| Formula | Space group | Case | Theory | Remark | Result | lab value |
|---|---|---|---|---|---|---|
| β-V2H | C2/m, #12 | ε_biax = -1.5% in the (001) plane | GGA-PBEsol | - | electronic DOS in a window of about ±0.2 eV centered on the Fermi energy 0.730 states/eV per atom; average electron speed at the Fermi level 3.433 10⁵ m/s | - |
| SnSi4CGe4 | R3m, #160 | - | r2SCAN+rVV10 | - | electronic DOS in a window of about ±0.2 eV centered on the Fermi energy 0.094 states/eV per atom | - |
| TaNbN2 | Imm2 | -3% biaxial strain in the (100) plane, other dimensions held | GGA-PBE | - | electronic DOS in a window of about ±0.2 eV centered on the Fermi energy 0.078 states/eV per atom | - |
| ReMoS2Se2 | P-6m2, #187 | uniaxial [1-100] strain of +0.5% | r2SCAN+D3(BJ) | - | electronic DOS in a window of about ±0.2 eV centered on the Fermi energy 0.394 states/eV per atom | - |
| VTaSe4 | Cmmm | +0.75% uniaxial strain along [001] | GGA-PBE | - | electronic DOS in a window of about ±0.2 eV centered on the Fermi energy 0.690 states/eV per atom; spin polarisation in the vicinity of the Fermi level 74.76 %; maximum spin magnetic moment on a single atom 1.618 Bohr magnetons; ΔE vs. the undeformed cell 0.198 meV/atom; applied uniaxial stress (σ > 0 for tension) 0.455 GPa | - |
| TiNaNBr | R3m, #160 | ε_biax = +1.5% in the (0001) plane | optB86b-vdW | doubtful | electronic DOS in a window of about ±0.2 eV centered on the Fermi energy 0.324 states/eV per atom; spin polarisation in the vicinity of the Fermi level 83.96 % | - |
| CoRhAs | P-62m | - | r²SCAN | - | electronic DOS in a window of about ±0.2 eV centered on the Fermi energy 0.599 states/eV per atom; spin polarisation in the vicinity of the Fermi level -50.22 %; maximum spin magnetic moment on a single atom 1.527 Bohr magnetons | - |
| Ga4N3P | P3m1 | on the lattice of Al4N3P | GGA-PBEsol | - | electronic DOS in a window of about ±0.2 eV centered on the Fermi energy 0.048 states/eV per atom | - |
| SnGe | P6_3/mmc, #194 | - | GGA-PBEsol | doubtful: it relaxed to a cell whose proportions differ from the given one's by over 8% | electronic DOS in a window of about ±0.2 eV centered on the Fermi energy 0.535 states/eV per atom; energy relative to the R-3m phase 30.60 meV/atom | - |
| MoWTaN3 | P3m1, #156 | under biaxial strain of +2% in the (0001) plane, other dimensions fixed | r²SCAN | - | electronic DOS in a window of about ±0.2 eV centered on the Fermi energy 0.492 states/eV per atom | - |
| VMoS4 | P-6m2, #187 | ε_biax = +1.5% in the (0001) plane | LDA (VWN) | - | electronic DOS in a window of about ±0.2 eV centered on the Fermi energy 0.533 states/eV per atom; maximum spin magnetic moment on a single atom 0.001 Bohr magnetons | - |
| PbSi3C2Ge2 | R3m, #160 | - | rev-vdW-DF2 | - | electronic DOS in a window of about ±0.2 eV centered on the Fermi energy 0.194 states/eV per atom | - |
| PtCrTe4 | P2/m, #10 | P = 4 GPa | GGA-PBE | - | electronic DOS in a window of about ±0.2 eV centered on the Fermi energy 0.341 states/eV per atom; spin polarisation in the vicinity of the Fermi level 9.11 %; maximum spin magnetic moment on a single atom 3.292 Bohr magnetons | - |
| NaHgBr2 | R-3m | - | GGA-PBEsol | - | electronic DOS in a window of about ±0.2 eV centered on the Fermi energy 0.935 states/eV per atom; average electron speed at the Fermi level 1.997 10⁵ m/s | - |
| WZrS4 | - | sheet | GGA-PBE | - | electronic DOS in a window of about ±0.2 eV centered on the Fermi energy 0.583 states/eV per atom | - |
| CoNi3 | P63/mmc | - | GGA-PBEsol | - | electronic DOS in a window of about ±0.2 eV centered on the Fermi energy 1.530 states/eV per atom; spin polarisation in the vicinity of the Fermi level -78.68 %; maximum spin magnetic moment on a single atom 1.745 Bohr magnetons; energy relative to the R-3m phase 24.13 meV/atom | CoNi3 (alloy, Fm-3m): ordered moment = 1.9 μB (for Co, neutron diffuse scattering) |
| Mo3C | Cmcm, #63 | P = 6 GPa | r2SCAN+rVV10 | - | electronic DOS in a window of about ±0.2 eV centered on the Fermi energy 0.592 states/eV per atom | - |
| MgAl | P2/m | +1% uniaxial strain along [001], other dimensions held | LDA | - | electronic DOS in a window of about ±0.2 eV centered on the Fermi energy 0.447 states/eV per atom; ΔE vs. the undeformed cell 0.409 meV/atom; applied uniaxial stress (σ > 0 for tension) 0.809 GPa | - |
| fcc Co | - | uniaxial [111] strain of +1.5% | PW91 | - | electronic DOS in a window of about ±0.2 eV centered on the Fermi energy 1.192 states/eV per atom; average electron speed at the Fermi level 3.669 10⁵ m/s; spin polarisation in the vicinity of the Fermi level -74.38 %; maximum spin magnetic moment on a single atom 1.720 Bohr magnetons | Co (cubic close-packed (fcc), nanocrystalline, Fm-3m): ordered moment = 1.8 μB (film, 21.6 nm, for Co, 300 K, SQUID magnetometry) |
| SnTiS4 | P-6m2, #187 | - | rev-vdW-DF2 | - | electronic DOS in a window of about ±0.2 eV centered on the Fermi energy 0.550 states/eV per atom | - |
| AlCo2CuO4 | C2/m, #12 | - | LDA | - | electronic DOS in a window of about ±0.2 eV centered on the Fermi energy 0.371 states/eV per atom | - |
| ReTiS4 | P-6m2, #187 | - | GGA-PBE | - | electronic DOS in a window of about ±0.2 eV centered on the Fermi energy 0.714 states/eV per atom | - |
| B1 NbC | - | - | MS2 | - | electronic DOS in a window of about ±0.2 eV centered on the Fermi energy 0.350 states/eV per atom; average electron speed at the Fermi level 8.472 10⁵ m/s; Hill-averaged shear modulus G_H 219.7 GPa; Young's modulus (Voigt–Reuss–Hill average) 536.0 GPa; elastic stiffness constant C11 718.3 GPa; elastic stiffness constant C12 119.2 GPa | shear modulus = 188 GPa (B1, 300 K), Young's modulus = 580 GPa, C11 = 620 GPa (rock salt, single crystal), C12 = 200 GPa (rock salt, single crystal) |
| AlAg | Fd-3m, #227 | - | GGA-PBEsol | - | electronic DOS in a window of about ±0.2 eV centered on the Fermi energy 0.453 states/eV per atom; average electron speed at the Fermi level 8.995 10⁵ m/s | - |
| Al2RhCo | P4/mmm, #123 | same cell size and shape as CoNiAl2 | LDA | - | electronic DOS in a window of about ±0.2 eV centered on the Fermi energy 0.413 states/eV per atom; average electron speed at the Fermi level 3.210 10⁵ m/s; maximum spin magnetic moment on a single atom 0.000 Bohr magnetons | - |
| PbGa | P6_3/mmc, #194 | - | GGA-PBE | - | electronic DOS in a window of about ±0.2 eV centered on the Fermi energy 0.416 states/eV per atom; average electron speed at the Fermi level 9.619 10⁵ m/s | - |
| Pb5C4Ge | R3m, #160 | P = 3 GPa | LDA | - | electronic DOS in a window of about ±0.2 eV centered on the Fermi energy 0.191 states/eV per atom | - |
| PtAl7 | Pmmm | - | GGA-PBE | - | electronic DOS in a window of about ±0.2 eV centered on the Fermi energy 0.331 states/eV per atom | - |
| PdCo | P-6m2, #187 | uniaxial [11-20] strain of +2.4% | RPBE | - | electronic DOS in a window of about ±0.2 eV centered on the Fermi energy 1.006 states/eV per atom; average electron speed at the Fermi level 3.336 10⁵ m/s; spin polarisation in the vicinity of the Fermi level -73.37 %; maximum spin magnetic moment on a single atom 1.969 Bohr magnetons | unstrained Co0.5Pd0.5 (alloy, Fm-3m): ordered moment = 1.97 μB (for Co, magnetic diffuse neutron scattering) |
| WHfCN | R3m, #160 | - | vdW-DF-cx | - | electronic DOS in a window of about ±0.2 eV centered on the Fermi energy 0.309 states/eV per atom; average electron speed at the Fermi level 6.404 10⁵ m/s | - |
| PdTi2TaSi4 | Pmmm, #47 | - | TPSS | - | electronic DOS in a window of about ±0.2 eV centered on the Fermi energy 0.685 states/eV per atom | - |
| γ-CuTi | P4/nmm, #129 | - | GGA-PBE | - | electronic DOS in a window of about ±0.2 eV centered on the Fermi energy 0.614 states/eV per atom | - |